## ordered MgSe0.5Te0.5 (space group No. 123), arsenic dopant on a tellurium site, 1 in 8
GGA-PBEsol results
substitutional energy: 1.26 eV

## Mn-Fe-Al compound MnFeAl2, film, in (110) orientation,, about 8 Å thick
HSE results
remark: doubtful
E_vac − EF: 4.59 eV

## Ge2VF8 (space group No. 12), neutral vacancy on the fluorine sublattice (next to 1 V), 33-atom cell, from the pure elements
rVV10 results
defect formation energy: 3.51 eV

## La-Pd compound La3Pd (space group No. 63), neutral lanthanum self-interstitial, 24-atom cell, Pd-rich
HSE results
remark: doubtful: it includes the strain energy of another functional's geometry
defect formation energy: 2.31 eV

## CaRu2SO5 (space group No. 8)
SevenNet-0 (machine-learned potential) results
E_f: -1.25 eV/atom

## LaAlWO6 (lanthanum aluminum tungsten oxide) (space group No. 149), (11-20) face, 5.1 Å film
GGA-PBEsol results
electron affinity χ: 4.52 eV

## CoGe (cobalt germanide) (space group No. 62), (001) face, 6.0 Å film
HSE results
calculated Eg: 0.00 eV
lab value: bulk CoGe (P213): band gap 0 eV (metallic, no gap)

## AgBS2 (space group No. 122)
GGA-PBEsol results
θD from elastic constants: 283.9 K

## Li3ScB2O6 (space group No. 14), zinc dopant on a boron site, 1 in 8
GGA-PBEsol results
net μ_spin per cell: 1 μ_B
highest spin moment of any atom: 0.251 μ_B

## D024 TiPd3
HISS results
calculated Eg: 0.00 eV

## Sc-Pt-Ga compound ScPt3Ga3 (space group No. 148), (0001) face, 11.7 Å film
DFT-LDA results
E_vac − EF: 2.90 eV

## Hf-Zr-Ag compound HfZrAg (space group No. 123), (110) face, 9.0 Å film
HSE results
E_vac − EF: 3.83 eV

## Y-Ti-Al compound YTi2Al4 (space group No. 139), neutral nitrogen interstitial defect, 28-atom cell
GGA-PBEsol results
mean density of states in a window of roughly ±0.4 eV centred on EF: 0.789 states/eV per atom

## Hf6PdIn2 (space group P-62m), neutral Hf-on-In antisite, 27-atom cell, from the pure elements
HSE results
remark: doubtful: it includes the strain energy of another functional's geometry
defect formation energy: 0.86 eV

## Ti4P3 (titanium phosphide) (space group No. 220), neutral titanium self-interstitial, 28-atom cell, P-rich
HSE results
remark: doubtful: it includes the strain energy of another functional's geometry
defect formation energy: 6.24 eV

## CdZn3S3Se (space group Cm), neutral O interstitial, 32-atom cell, from the pure elements
GGA-PBEsol results
defect formation energy: 0.04 eV

## LaYSeS (space group No. 160), neutral vacancy on the selenium sublattice, 28-atom cell
r2SCAN+SOC results
mean density of states in a window of roughly ±0.4 eV centred on EF: 0.478 states/eV per atom

## L12 Ni3Si, titanium dopant on a silicon site, 1 in 8
optB88-vdW results
remark: doubtful: it includes the strain energy of another functional's geometry
substitutional energy: -0.28 eV

## Ir-Cu-Al compound IrCu2Al3 (space group No. 123), neutral antisite aluminum on the copper sublattice, 24-atom cell, from the pure elements
GGA-PBEsol results
defect formation energy: 1.14 eV

## BaIr2B2 (space group I4/mmm), (101) surface, 11.1 Å film
rSCAN results
mean density of states in a window of roughly ±0.2 eV centred on EF: 0.425 states/eV per atom

## L21 ScPd2Ga, lead dopant on a gallium site, 6.25% Pb
r²SCAN results
a-axis lattice constant: 6.356 Å
⟨d⟩ from the doped site to its 8 NNs: 2.876 Å
relative change in volume per atom: 0.893 %

## ScHfPt4Si2 (scandium hafnium platinum silicide) (space group No. 38), neutral antisite silicon on the platinum sublattice (site 1 of 2), 32-atom cell
r2SCAN+SOC results
mean density of states in a window of roughly ±0.4 eV centred on EF: 0.334 states/eV per atom

## ordered GeSe0.25Te0.75 (space group No. 6)
HSE results
calculated largest energy gap near the Fermi level: 0.657 eV
calculated energy gap between occupied and unoccupied states: 0.657 eV

## YNiIn (space group P31m), Ti substituting for Y, 1 in 9
rev-vdW-DF2 results
remark: doubtful: it includes the strain energy of another functional's geometry
substitutional energy: 1.14 eV

## HfTa2Zr3GaBi2 (space group No. 38)
DFT-LDA results
E_f: -0.25 eV/atom

## Ni2AuSn2Sb2 (nickel gold tin antimonide) (space group No. 166)
PBEsol+DMFT results
max. long-lived d moment (PM state): 0.056 μ_B
max. instantaneous d moment: 0.959 μ_B
ratio of the quasiparticle effective mass to the band mass: 1.129

## Ca2MnSnSe4 (calcium manganese tin selenide) (space group No. 10)
GGA-PBEsol results
highest spin moment of any atom: 4.459 μ_B

## Ti-Co-Ga compound TiCoGa2, film, in (001) orientation,, about 9 Å thick (on the ordered crystal's own axes)
rMS-RPBEl results
mean density of states in a window of roughly ±0.2 eV centred on EF: 0.428 states/eV per atom

## W-Pt compound W3Pt (space group No. 223)
PET-OMAD-S (machine-learned potential) results
volume per atom: 15.5 Å³/atom

## 2H-Ag(10-11) surface, 8.8 Å film
SCC-DFTB (tight binding) results
mean density of states in a window of roughly ±0.2 eV centred on EF: 0.332 states/eV per atom

## SrPdP (strontium palladium phosphide) (space group No. 198), (001) face, 6.4 Å film
r²SCAN results
mean NN distance: 2.550 Å
slab thickness between the outermost nuclei: 5.612 Å
shortest nearest-neighbor distance: 2.287 Å

## Si2CGe(010) surface (space group No. 12), 3.5 Å film
HSE results
remark: doubtful: it includes the strain energy of another functional's geometry
γ_surf: 0.66 J/m^2